Calculated properties

Ruddlesden-Popper HfO4Sr2 | DFT-HSE06 | calculated lowest direct bandgap: 5.44 eV
rubidium aluminate in I-42d, No. 122 | DFT-r2SCAN | magnetic moment per atom: 0.00 Bohr magnetons per atom
F3SnTl in R-3, No. 148 | optB86b-vdW | atomic volume: 23.3 Å³ per atom
AuO in C2/m, No. 12 | DFT-r2SCAN | calculated lowest direct bandgap: 0.70 eV
hexagonal PbPt | DFT-PBE | density: 14.45 g/cm3 | formation energy ΔEcp relative to the most competing phases: -60 meV per atom | cohesive energy (E_coh): 4.46 eV atom⁻¹ | DOS at EF: 0.54 per eV per atom
CsRb2BN2 in I4/mmm | r²SCAN+rVV10 | calculated bandgap: 2.04 eV
Ca in 6 nm of Ga19In17N36 | HSE06 with charge correction, with the valence edge from PBE+U shifted to HSE06 | energy of the defect level above the VB edge: 0.5151 eV
vanadyl arsenate in C2, No. 5, (010) slab | band alignment in G0W0 (on r²SCAN's bands) | G0W0 ionization potential: 10.15 eV | G0W0 electron affinity of the most stable surface: 6.29 eV
Cu3Ge2NaO6 in C2/m, No. 12 | DFT-r2SCAN | formation energy: -1.35 eV atom⁻¹
CsP2Ru2 in Amm2, No. 38, (001) slab | r²SCAN+rVV10 | E_surf: 0.34 J/m^2
Pa3O4N2Br in R-3m | DFT-PBE | formation energy: -2.80 eV atom⁻¹
potassium hexafluoroaurate in R-3, No. 148 | DD-r²SCANH with spin-orbit coupling | calculated bandgap: 7.17 eV
RbSrPd4 in F-43m, (100) surface | DFT (LDA) | work function Φ: 2.81 eV
B2F2H10Sr3 in C2/m, No. 12 | DFT-r2SCAN | formation energy ΔEcp relative to the most competing phases: 1 meV per atom
As2BiO8Tl in I-4m2, No. 119 | r²SCAN+rVV10 | formation energy: -1.30 eV atom⁻¹
HfN in P63/mmc | DFT-PBEsol | formation energy: -1.87 eV atom⁻¹; vs measured: HfN (B1, Fm-3m): formation enthalpy -88.2 kcal/mol (298 K)
CuLuS2 in P3m1, No. 156 | DFT-r2SCAN | density: 6.48 g/cm3 | formation energy ΔEcp relative to the most competing phases: -19 meV per atom | cohesive energy (E_coh): 5.09 eV atom⁻¹
alpha-gold monoselenide | r²SCAN+D4 | interlayer slip barrier per unit area: 1.11 meV/Å²
cubic Laves phase Al2Sc | DFT-r2SCAN | magnetic moment per atom: 0.00 Bohr magnetons per atom
Ru: the Ru(0001) surface with 1 F and 2 Ru added, structure 92f9d5 | PBEsol | energy referenced to the starting point: -0.70 eV
H6LiMg2Tc in R-3, No. 148, non-spin-polarized | DFT-r2SCAN | formation energy: -0.35 eV atom⁻¹
CoLaSi2 in Cmcm, No. 63, (110) slab | DFT-r2SCAN | E_surf: 1.35 J/m^2
Pd/Pd(100) (ε = +2%, T = 400 K, F = 0.5 ML/s) | DFT-PBE | terrace diffusion barrier: 0.750 eV | Ea for step descent: 0.844 eV
orthorhombic barium cerate in Pnma, No. 62 | r²SCAN+U | formation energy: -3.49 eV atom⁻¹; vs measured: formation enthalpy -1690 kJ/mol (298.15 K, solution calorimetry in HCl + KI)